DFT-r2SCAN run on monoclinic CoZn₂Ta₂O₈ [C2/c] finished: largest on-site spin moment = 2.710 Bohr magnetons
DFT-PBEsol run on B2 TaRu [Pm3̄m] finished: ΔHf = -0.3 eV per atom
vdW-DF2 run on L12 Ni₃Ge [Pm3̄m] finished: ν (Hill average) = 0.311, polycrystalline longitudinal elastic wave velocity vl = 5.468 km/s, polycrystalline shear wave velocity = 2.861 km/s, Debye temperature (elastic) = 410.9 K
DFT-PBEsol run on monoclinic Ge₃Si₃C [Cm] finished: lattice parameter a = 12.33 Å, lattice parameter b = 3.681 Å, c = 11.17 Å, mass density = 4.137 g/cm3, average nearest-neighbor distance = 2.139 Å, β (conventional cell) = 95.46 °
DFT-r2SCAN run on orthorhombic PdAuSn₈ [C222] finished: mean atomic volume = 25 Å^3/atom
r2SCAN+SOC run on Sn₂BiPCl₂, nanosheet (remark: doubtful) finished: electron affinity = 4.0 eV
AM05 run on half-Heusler MgCuSb finished: lowest Γ-point phonon frequency excluding acoustic modes (imaginary reported as negative) = 170.7 cm⁻¹
DFT (LDA) run on tetragonal SnPb₂S₃ [I4/mmm], under uniaxial strain of +0.75% in the [001] direction finished: mean atomic volume = 24 Å^3/atom
MACE-MPA-0 (machine-learned potential) run on rhombohedral Hf₃N₂ [R3m] finished: mean atomic volume = 14 Å^3/atom
PET-OMat-S (machine-learned potential) run on hexagonal ordered Ta₀.₅Nb₀.₅C [P6̄] finished: mean atomic volume = 12 Å^3/atom
BLYP run on trigonal AgInAsCl [P3m1] finished: computed Eg = 0.0 eV
DFT (LDA) run on trigonal In₃PAsSb [P3m1] (remark: doubtful) finished: shear modulus (VRH average) = 24.05 GPa, Young's modulus (Voigt–Reuss–Hill average) = 63.20 GPa, c11 = 90.53 GPa, c12 = 44.58 GPa, c13 = 33.19 GPa, c33 = 107.4 GPa
MEAM (force field) run on tetragonal PtCu [P4/mmm] (remark: without LO-TO splitting) finished: ω_max(Γ) = 186 cm⁻¹
DFT-r2SCAN run on GeSc₂Se₄, nanosheet (remark: doubtful) finished: electron affinity = 5.0 eV
rev-vdW-DF2 run on hexagonal Ga₂NP [P6̄m2] (remark: doubtful) finished: electronic DOS in a window of about ±0.2 eV centered on the Fermi energy = 0.074 states/eV per atom
PBE+D3(BJ) run on trigonal ordered CdS₀.₅Se₀.₅ [P3m1], +2.25% (112̄0) biaxial strain, out-of-plane dimension fixed finished: computed direct band gap = 0.764 eV
DFT-PBEsol run on tetragonal BaMg₂PAs [P4mm] finished: computed Eg = 1.1 eV
DFT-PBEsol run on tetragonal Ta₂Ni [I4/mcm], in the Zr₂Ni lattice finished: electronic DOS in a window of about ±0.2 eV centered on the Fermi energy = 1.161 states/eV per atom
DFT-PBE run on AlSb [F-43m] (remark: doubtful) finished: effective mass of electrons = 0.17 m_e [measured: electron mass 0.39 m_e (zincblende, X minimum)]
DFT-PBEsol run on orthorhombic ordered AlP₀.₅As₀.₅ [Pmn2₁] finished: computed Eg = 1.2 eV
DFT-PBEsol run on GeSiN2O [Cm], -2.25% biaxial strain in the (100) plane, other dimensions held (remark: without LO-TO splitting) finished: ω_max(Γ) = 973 cm⁻¹
DFT-PBEsol run on MnMoB2 [I-4m2] finished: computed Eg = 0.0 eV
DFT-PBEsol run on hexagonal ZrC [P6₃mc], in the SnC lattice finished: average nearest-neighbor distance = 2.171 Å, average Zr-site bond length (4 nearest neighbors) = 2.179 Å
PET-OMat-S+D3(BJ) (machine-learned potential) run on tetragonal ordered HgSe₀.₅Te₀.₅ [P4̄m2], +5.4% shear deformation between [110] and [001] finished: lowest Γ-point phonon frequency excluding acoustic modes (imaginary reported as negative) = 11.66 cm⁻¹
DFT-PBE run on orthorhombic ScNbO₄ [Cmmm] finished: lattice parameter a = 6.703 Å, lattice parameter b = 6.919 Å, c = 3.134 Å, mass density = 4.612 g/cm3, average nearest-neighbor distance = 2.009 Å, minimum first-shell distance around Sc = 2.091 Å
DFT-PBEsol run on hexagonal V₃Mn₃Sn₂ [P6̄m2], +0.8% equibiaxial strain in (0001) finished: (0001) out-of-plane strain = -0.968 %
SevenNet-0 (machine-learned potential) run on GaAlO3 [Cm], +1.2% shear strain between [001] and [010] finished: strain energy per atom = 0.210 meV per atom, stress in shear = 0.546 GPa
PBE+D3(BJ) run on rutile SnO₂ finished: c33 = 385.5 GPa, c44 = 87.08 GPa, ν (Hill average) = 0.297 [measured: C33 449.6 GPa (single crystal), C44 103.1 GPa (cassiterite (rutile structure), 298 K), Poisson's ratio 0.29 (single crystal, Voigt-Reuss-Hill average of ultrasonic elastic constants)]
MACE-MPA-0 (machine-learned potential) run on tetragonal SrPI [I4mm] finished: lowest Γ-point phonon frequency excluding acoustic modes (imaginary reported as negative) = 45.37 cm⁻¹
DFT-PBEsol run on orthorhombic IrMoO₅ [Amm2], +1.2% equibiaxial strain in (001) finished: electronic DOS in a window of about ±0.2 eV centered on the Fermi energy = 0.287 states/eV per atom, strain energy per atom = 6.061 meV per atom, half-trace of the in-plane stress tensor (compression negative) = 6.452 GPa
DFT-PBEsol run on monoclinic Al₂Ga₂SiO₈ [C2/m], under uniaxial strain of +0.8% in the [100] direction finished: lattice parameter a = 12.09 Å, lattice parameter b = 2.890 Å, c = 9.187 Å, mass density = 4.473 g/cm3, average nearest-neighbor distance = 1.816 Å, minimum first-shell distance around Al = 1.856 Å
PBE+D3(BJ) run on trigonal Al₂B₂N₃P [P3m1] finished: mean atomic volume = 13 Å^3/atom